DFT results

[r2SCAN] Zr₆IrSe₂ in P6̄2m, no. 189: cell volume per atom = 20.1 A^3/atom
[PBEsol] Ag2InSeS2 in Cc: cell volume per atom = 24.2 A^3/atom
[PBEsol] CuTa2O6 in P42/mnm, -1.5% uniaxial strain along [110]: cell volume per atom = 11.3 A^3/atom
[MACE-MPA-0 (machine-learned potential)] ThZrTiO6 in Cm: cell volume per atom = 14.3 A^3/atom
[r2SCAN] Hf₉Ni₁₁ in I4/m, no. 87, at 6 GPa: cell volume per atom = 14.8 A^3/atom
[GFN1-xTB (tight binding)] zinc-blende GaN in F4̄3m, no. 216, +1.6% uniaxial strain parallel to [110]: cell volume per atom = 13.0 A^3/atom [expt.: unstrained GaN (P63mc): volume 11.52 Å³/atom (diffraction)]
[HISS] Mn₂Ti₃AlS₈ in R3̄m, no. 166: cell volume per atom = 19.7 A^3/atom
[r²SCAN+rVV10] AgCuSe₆ in C2/m, no. 12, -2% equibiaxial strain in (100): cell volume per atom = 24.0 A^3/atom
[HSE06] Pd₃In₂Sn₃ in R3̄m, no. 166, at 5 GPa: cell volume per atom = 19.5 A^3/atom
[PBEsol] Ru₇Al₃ in C2/m, no. 12, at 4 GPa: cell volume per atom = 13.2 A^3/atom
[PET-OMat-S+D3(BJ) (machine-learned potential)] Pr₂Zr₂O₅S₂ in I4/mmm, no. 139, at 10 GPa: cell volume per atom = 16.4 A^3/atom
[r2SCAN] MnPd₂Zn in Fm3̄m, no. 225: cell volume per atom = 14.6 A^3/atom